Simulation summary

* Ba$_2$Pd$_4$Sn$_3$As (No. 115): r2SCAN meta-GGA volume 24 Å³ per atom
* PbZnMnF6 (P-31c): r2SCAN+U volume 15 Å³ per atom
* Na3Bi2MnSe6 (P-1): r2SCAN+rVV10 volume 25 Å³ per atom
* BaIn2PaBr8 (P2/m): r2SCAN+rVV10 volume 37 Å³ per atom
* IrSe$_2$ (No. 2): r2SCAN+rVV10 volume 21 Å³ per atom [measured: IrSe2 (Pnma): volume = 19.35 Å³/atom (diffraction)]
* K$_3$PrNd$_2$S$_6$ (No. 12): r2SCAN+rVV10 volume 28 Å³ per atom
* Pd$_2$AuSn$_4$ (No. 12): r2SCAN meta-GGA volume 22 Å³ per atom
* La$_3$Rh$_2$Al$_9$ (No. 71): r2SCAN meta-GGA volume 20 Å³ per atom
* BiMnTeO$_6$ (No. 14): r2SCAN+U volume 13 Å³ per atom
* FeNi$_4$Pt$_4$ (No. 139): r2SCAN meta-GGA volume 13 Å³ per atom
* Cs2OsF6 (I4/mmm): r2SCAN meta-GGA volume 21 Å³ per atom
* SrPd$_2$Si (No. 59): r2SCAN meta-GGA volume 21 Å³ per atom